Simulation summary

Compound; Symmetry; System; lab value; Functional; Calculated band gap [eV]
Ba2In2O5(001) slab; C2/m, #12; film thickness 17.8 Å; Ba2In2O5 (Ima2): optical gap = 2.94 eV (at an unstated temperature, by diffuse reflectance spectroscopy, on a polycrystal); HISS; 3.3
Mg2YGa4; C2/c; -; -; HISS; 0.0
Ta4Mn; I4/m, #87; -; -; HSE06 hybrid DFT; 0.0
In2S3; Cc, #9; -; In2S3 (β, I41/amd): band gap = 2.1 eV (indirect); HSE06 hybrid DFT; 2.7
PdAl3(100) slab; Pnma, #62; film thickness 10.1 Å; -; r2SCAN meta-GGA; 0.0
NaTl2CrCl6(10-10) slab; P-3m1, #164; film thickness 11.9 Å; -; r²SCAN+rVV10; 2.6
TaTi3Rh4Cu16; P-43m, #215; -; -; GGA-PBEsol; 0.0
Zr3CoNi2Al3; -; (10-10) film, about 12 Å thick (on the ordered crystal's own axes); -; TASK; 0.0
marcasite-type RuP2; Pnnm, #58; -; optical gap = 0.8 eV (298 K); OFR2; 0.6
Ca3Al2Si2(010) slab; Immm, #71; film thickness 11.1 Å; -; v2-sregTM; 0.0
La2Ni3(110) slab; Cmce, #64; film thickness 4.4 Å; -; vdW-DF; 0.0
La3RhZn3Ge2; P-62m, #189; -; -; GGA-PBEsol; 0.0